* Ta7CrAu4 [#107]: PBEsol volume 16.9 Å³ per atom
* scheelite-type SrMoO4 [I41/a], at 12 GPa: r²SCAN volume 13.0 Å³ per atom [experimental value: SrMoO4 (I41/a) at ambient pressure: volume = 14.55 Å³/atom (diffraction)]
* GeO [#36]: r2SCAN+rVV10 calculated band gap 2.12 eV
* ordered Zr0.5Ti0.5FeIrGa [#115]: PET-OMat-S (machine-learned potential) elastic constant C44 97.78 GPa, Poisson's ratio (Hill average) 0.296, longitudinal speed of sound in a polycrystal 5.279 km/s, transverse speed of sound in a polycrystal 2.840 km/s, elastic Debye temperature 388.8 K
* trirutile NiTa2O6: r²SCAN energy of formation -2.72 eV per atom
* Hf2ZrScNb4 [#35], ordered Cmm2 structure with 67% unlike-atom pairs: HSE06 (remark: doubtful: it includes the strain energy of another functional's geometry) energy relative to the Cmm2 order with 0% unlike pairs 2.420 meV/atom
* Nb2Co4AlGa [P4/mmm], P4/mmm order with 67% unlike pairs: PBEsol+DMFT calculated band gap 0.00 eV
* Be2Zn5S7 [R3m]: PET-OMAD-S (machine-learned potential) bulk modulus 80 GPa
* CsCaBiBr6 [P-31m]: r²SCAN energy of formation -1.68 eV per atom
* C18H12N2O2 [#5], at 2 gigapascals: PET-OMat-S+D3(BJ) (machine-learned potential) (remark: without LO-TO splitting) top optical phonon 3178 cm⁻¹
* ordered Mg0.5Hg0.5GeP2 [#82], under uniaxial strain of +1.2% in the [001] direction: TM hole mass (harmonic mean over directions) 0.290 m_e, energy relative to the unstrained cell 0.428 meV/atom, uniaxial stress, positive in tension 0.525 GPa
* RbFeCl3 [#221], under uniaxial strain of +0.75% in the [001] direction: r²SCAN (remark: doubtful: the cell isn't fully relaxed) density of states within about 0.4 eV of the Fermi level 0.329 states/eV per atom, largest spin moment on one atom 3.530 μB, energy relative to the unstrained cell -47.68 meV/atom, uniaxial stress, positive in tension 0.865 GPa [experimental value: unstrained RbFeCl3 (P63/mmc): ordered moment = 2 μB (for Fe, 1.6 K, neutron powder diffraction)]